First-principles data

Within PBE, yttrium sesquitelluride (P-3m1) is found to have a net magnetic moment μ of 0.00 μB per atom.

Within r2SCAN, NaB2F7 (P2_1) is found to have an atomic volume of 14.6 Å³ per atom.

FeTi2O6 (P4_2/mnm) was studied in r2SCAN+U, where its atomic volume equals 10.4 Å³ per atom.

CaEuTe2 (Pnma) was studied in PBE, where its theoretical band gap E_g equals 0.00 eV.

LaFe3P (P4/nmm) was studied in PBE, where its ΔH_f equals -0.51 eV/atom.

PbGeO3 (Pm-3m) was studied in PBE, where its atomic volume equals 11.8 Å³ per atom. In experiments on PbGeO3 (R-3), the volume is 17.08 Å³/atom (293 K, diffraction).

UON (Pnma) was studied in r2SCAN, where its net magnetic moment μ equals 0.33 μB per atom.

Within r2SCAN, Sc2Hf2Os2Cu (I4mm) is found to have a net magnetic moment μ of 0.00 μB per atom.

Within r2SCAN, Pr2FeCrO6 (P2_1/c) (remark: 4f moments left out) is found to have a net magnetic moment μ of 0.20 μB per atom.

Within PBE, LiZrRuSb (F-43m) is found to have a ΔH_f of -0.62 eV/atom.

Within r2SCANh, BaTiO3 (Cmcm) is found to have an atomic volume of 17.9 Å³ per atom. Measurements on BaTiO3 (R3m) find a volume of 12.84 Å³/atom (diffraction).

Tb2MgCoO6 (P2_1/c) was studied in r2SCAN+U, where its ΔH_f equals -2.92 eV/atom.

Within r2SCAN+rVV10, ThUSb2As2 (I4mm) is found to have a ΔH_f of -0.92 eV/atom.

YFeC (I4/mmm) was studied in r2SCAN, where its atomic volume equals 16.7 Å³ per atom.

PaCI (Pmmn) was studied in r2SCAN+rVV10, where its D_calc equals 7.21 g/cm³, its energy relative to competing phases equals 123 meV/atom and its cohesive energy of the solid equals 6.16 eV/atom.

caesium iodide (F-43m) was studied in PBE, where its ΔH_f equals -1.48 eV/atom. In experiments on CsI (Pm-3m), the formation enthalpy is -337 kJ/mol (298 K).

ullmannite-type BiIrSe was studied in a Pourbaix diagram (r2SCAN+rVV10, with tabulated energies of ions and oxides), where its highest atomic fraction in aqueous or gaseous species (excluding O and H atoms) at pH 7 over the potential range −0.7 to 0.7 V equals 33 %, its volume of O-bearing solid corrosion products normalised to the parent volume where the parent is least stable in the −0.7 to 0.7 V window at pH 7 equals 0.0 and its worst-case Pourbaix instability (pH = 7, E = −0.7 to 0.7 V) equals 0.39 eV/atom.

Ca5Os2H12 (Cm) was studied in r2SCAN, where its net magnetic moment μ equals 0.00 μB per atom.

Within PBE, scheelite-type zirconium orthogermanate is found to have a bulk modulus K of 202 GPa. Measurements on ZrGeO4 (I41/a) find a bulk modulus of 238 GPa (high-pressure angle-dispersive powder X-ray diffraction).

Within r2SCAN+U, monoclinic double perovskite Sr2CoIrO6 (C2/m) is found to have a ΔH_f of -2.03 eV/atom.

BiCuS2 (Cmc2_1) was studied in r2SCAN, where its atomic volume equals 22.3 Å³ per atom. As measured, BiCuS2 (Pnma) has a volume of 21.85 Å³/atom (diffraction).

LuSc(BO3)2 (R-3c) was studied in PBE, where its D_calc equals 5.12 g/cm³, its energy relative to competing phases equals 15 meV/atom and its cohesive energy of the solid equals 6.97 eV/atom.

rubidium hexafluoroniobate(V) (R-3) was studied in r2SCAN, where its ΔH_f equals -3.42 eV/atom.

Within HSE06, RbAuO2 (Cmcm) is found to have a theoretical minimum direct band gap of 3.76 eV.

LiRhH3 (P63/mmc) was studied in r2SCAN, where its D_calc equals 4.41 g/cm³, its energy relative to competing phases equals 94 meV/atom, its cohesive energy of the solid equals 3.08 eV/atom and its Fermi-level density of states equals 0.20 per eV per atom.

LiMgVF7 (C2) was studied in PBE+U, where its D_calc equals 3.06 g/cm³.

Within r2SCAN, EuBeSiO4 (P63) (remark: the magnetic order is undecided) is found to have a largest atomic magnetic moment of 6.80 Bohr magnetons, a saturation magnetisation μ_0M_s of 0.97 T and an energy gain of the FM state over the most stable alternative spin configuration of 1 meV per magnetic atom.

TaNS (P4/nmm) was studied in r2SCAN, where its atomic volume equals 12.8 Å³ per atom.

rubidium auride (Cmcm) was studied in r2SCAN, where its atomic volume equals 36.0 Å³ per atom. Measurements on RbAu (Pm-3m) find a volume of 34.64 Å³/atom (diffraction).

Within r2SCAN+rVV10, Zr3Cd (Pm-3m) is found to have a ΔH_f of -0.09 eV/atom.

Within r2SCAN, NaCrVF6 (R3) is found to have a D_calc of 3.47 g/cm³, an energy relative to competing phases of 19 meV/atom and a cohesive energy of the solid of 4.68 eV/atom.

In2O(PO4) (P-1) was studied in r2SCAN, where its net magnetic moment μ equals 0.00 μB per atom.